Q: What does r2SCAN give for B2 RuGa (Pm-3m)?
A: The lattice constant a is 3.002 Å.
When RuGa (Pm-3m) is measured, a = 3.01 Å (CsCl type).

Q: What does revPBE give for UO2 (Fm-3m)?
A: The spin moment of U is 1.69 μB.
As measured, it has an ordered moment of 1.78 μB (fluorite, single crystal, for U, 5 K, neutron diffraction).

Q: What does RPBE give for Ni3Sn-type Mg3Cd?
A: The volume is 22.8 Å³/atom.

Q: What does r²SCAN0 give for LuSi (lutetium monosilicide) (#63)?
A: The formation energy is -0.85 eV/atom.

Q: What does HSE06 give for lawsonite (CaAl2Si2O7(OH)2·H2O) (#63)?
A: The formation energy is -2.46 eV/atom.
Measurements on CaAl2Si2O7(OH)2·H2O (Cmcm) find a formation enthalpy of -4846.4 kJ/mol for CaAl2Si2O7(OH)2(H2O) (lawsonite, 298.15 K).

Task: estimate the HISS result for trirutile nickel tantalate (structure optimized with r2SCAN+U).
Answer: computed band gap 5.23 eV

Q: What does revPBE+D3 give for chalcopyrite AGS (remark: the highest of several in any direction)?
A: The LO phonon at Γ is 393 cm⁻¹.

Task: estimate the HSE06+D3 result for calciotantite (CaTa4O11).
Answer: computed least direct gap 5.30 eV
Measurements on it find a band gap of 4.5 eV (optical transmission).

Q: What does r2SCAN give for NbFeSb (F-43m)?
A: The volume is 17.3 Å³/atom.

Q: What does r2SCAN give for TiRh3 (#221)?
A: The formation energy is -0.67 eV/atom.

Task: estimate the HSE06 result for Co2TiGa (Fm-3m).
Answer: spin moment of Co 1.62 μB

Task: estimate the BEEF-vdW result for Cs2TeI6 (Fm-3m).
Answer: lattice constant a 12.249 Å
In experiments on it, a = 11.709 Å (300 K, time-of-flight neutron powder diffraction).